Calculated properties

Crystal & Space group & Method & Volume per atom [Å^3/atom] & experimental value \\
\hline
Sr2Ag6In & P-3m1, No. 164 & r2SCAN & 23.2 & - \\
Hf3Ru2Pd & P4/mmm, No. 123 & r2SCAN & 17.3 & - \\
CoFeSe4 & P2_1/c, No. 14 & r2SCAN & 16.5 & - \\
SrSeF6 & Fm-3m, No. 225 & r2SCAN & 20.6 & - \\
La3FeAu & C2/m & r2SCAN & 28.9 & - \\
TiTaNbW & Cmm2 & r2SCAN & 17.1 & - \\
Rb3K3PuBr8 & R-3m & r²SCAN+U & 41.0 & - \\
Tl2SeO4 & Pnma & r2SCAN & 18.9 & volume = 18.91 Å³/atom (diffraction) \\
Sc6PTe3S2 & C2/m & r2SCAN & 21.5 & - \\
NiIr6Ga5 & Immm & r2SCAN & 13.6 & - \\
TlCeS2Cl & P2_1/m, No. 11 & r²SCAN+rVV10 & 29.2 & - \\
RbCr5O8 & C2/m, No. 12 & r²SCAN+U & 11.3 & - \\
ZrFe5Al7 & Imm2, No. 44 & r2SCAN & 14.0 & - \\
Li3ErSc2Se6 & C2/m, No. 12 & r2SCAN & 21.3 & - \\
LaGa3Al & I4mm, No. 107 & r2SCAN & 20.7 & - \\
Cs3CdI5 & Pnma, No. 62 & r²SCAN+rVV10 & 47.8 & - \\